Computed values

- WSn3Se8 (space group P-3m1): hybrid DFT (HSE06) calculated electronic band gap 0.00 eV
- Ti2N2O (space group Cmc21), on the lattice of Ge2N2O: DFT (r2SCAN) calculated electronic band gap 2.39 eV
- AlB2N3 (space group Amm2, No. 38): HSEsol calculated electronic band gap 3.75 eV
- NbTaO5 (space group I4mm, No. 107): DFT (PBEsol) calculated electronic band gap 1.26 eV
- RbKCuBr4 (space group I-4m2): hybrid DFT (HSE06) calculated electronic band gap 1.82 eV
- AlGa5As6 (space group P3m1, No. 156): hybrid DFT (HSE06) calculated electronic band gap 1.52 eV
- NbScPb2O6 (space group Amm2, No. 38): DFT (PBE) calculated electronic band gap 2.73 eV; vs experiment: NbScPb2O6 (alloy, Pm-3m): band gap = 3.2 eV (optical absorption edge)
- AlB3As4 (space group P-43m, No. 215), (001) in-plane biaxial strain of -1.5%: rSCAN calculated electronic band gap 0.93 eV
- orthorhombic TiBaO3: HSEsol calculated electronic band gap 3.51 eV; vs experiment: TiBaO3 (tetragonal perovskite): band gap = 3.2 eV (approximate value)
- zinc-blende CdS (space group F-43m, No. 216): GW (G₀W₀@PBE) calculated electronic band gap 1.93 eV; vs experiment: band gap = 2.42 eV (sphalerite, 298 K)
- TlBGaAl2As5 (space group R3m, No. 160): HSEsol calculated electronic band gap 0.00 eV
- ordered Ge0.6Si0.4 (space group R3m, No. 160), (100) in-plane biaxial strain of +3%, no out-of-plane cell relaxation: hybrid DFT (HSE06) (remark: doubtful: the step to a band edge, which was taken from another method's bands, may not hold here) calculated electronic band gap 0.61 eV; vs experiment: Ge0.6Si0.4 (alloy, amorphous): optical gap = 1.41 eV (film, hydrogenated alloy)
- SnSiGe2 (space group P3m1), -1.5% biaxial strain in the (0001) plane: RPBE calculated electronic band gap 0.00 eV
- Cu2GePBi (space group P4mm): revPBE calculated electronic band gap 0.00 eV
- CeO2 (space group P42/mnm): DFT (PBEsol) calculated electronic band gap 2.12 eV; vs experiment: CeO2 (fluorite, Fm-3m): band gap = 3.23 eV (diffuse reflectance)
- ordered Si0.5Ge0.5 (space group Pmma, No. 51): BLYP calculated electronic band gap 0.15 eV; vs experiment: Si0.5Ge0.5 (alloy, amorphous): optical gap = 1.45 eV (film, hydrogenated a-Si,Ge:H, about 50 at.% Ge, glow discharge, Tauc plot)
- Hg2Cd4SeS5 (space group P3m1, No. 156), (11-20) in-plane biaxial strain of +4.5%: DFT (PBE) calculated electronic band gap 0.00 eV
- ordered Ge0.75Si0.25O2 (space group Cmmm, No. 65), (001) in-plane biaxial strain of +2%: HSE06@PBE calculated electronic band gap 3.94 eV
- ordered W0.5Mo0.5S1.25Se0.75 (space group P3m1, No. 156), (0001) in-plane biaxial strain of -1.5%: PBE+D3(BJ) calculated electronic band gap 0.59 eV
- α-TeVO4 (space group P2_1/c, No. 14), uniaxial strain ∥ [100]: +4.5%, transverse dimensions constant: DFT (PBE) calculated electronic band gap 0.41 eV
- ordered AlP0.25As0.75 (space group Cc, No. 9): HSE06@PBE calculated electronic band gap 2.12 eV
- ordered Mg0.5Zn0.5O (space group P3m1, No. 156), P3m1-type order, 33% pairs of dissimilar atoms: DFT-LDA calculated electronic band gap 1.61 eV; vs experiment: Mg0.5Zn0.5O (alloy): band gap = 4.5 eV (film)
- HfSn2GeO8 (space group Pmmm), +1.6% biaxial strain in the (100) plane, other dimensions held: PBE0@PBE calculated electronic band gap 3.46 eV
- Bi4Sb2Te9, 2D sheet, biaxial in-plane strain ε = +1%: hybrid DFT (HSE06) calculated electronic band gap 1.10 eV
- TiCo2Al2 (space group I4mm), -2% uniaxial strain along [100]: DFT (PBEsol) calculated electronic band gap 0.00 eV
- ordered Al0.5In0.5N (space group P4/nmm, No. 129): DFT (r2SCAN) calculated electronic band gap 1.94 eV; vs experiment: Al0.5In0.5N (alloy, wurtzite, P63mc): optical gap = 2.56 eV (film, sputtered on sapphire, degenerate n-type 10^20-10^21 cm-3, Burstein-Moss shifted)
- wurtzite GaN (space group P6_3mc, No. 186): SCAN calculated electronic band gap 2.24 eV; vs experiment: band gap = 3.39 eV (2H, direct)
- TiTaN (space group P4/nmm, No. 129): DFT (PBE) calculated electronic band gap 0.00 eV
- antifluorite Rb2Se (space group Fm-3m), at 4 GPa: GW (G₀W₀@PBE) calculated electronic band gap 3.65 eV
- Ti2LuCsO6 (space group Amm2, No. 38), P = 3 GPa: hybrid DFT (HSE06) calculated electronic band gap 3.83 eV
- ordered Hf0.5Zr0.5O2 (space group Pc, No. 7), (001) in-plane biaxial strain of +1%, no out-of-plane cell relaxation: DFT (PBEsol) calculated electronic band gap 3.82 eV
- cubic BP, ε_[110] = -1%, uniaxial: GW (G₀W₀@PBEsol) calculated electronic band gap 1.81 eV; vs experiment: unstrained BP (zinc blende, F-43m): band gap = 1.97 eV (single crystal, 298 K, indirect, electroluminescence)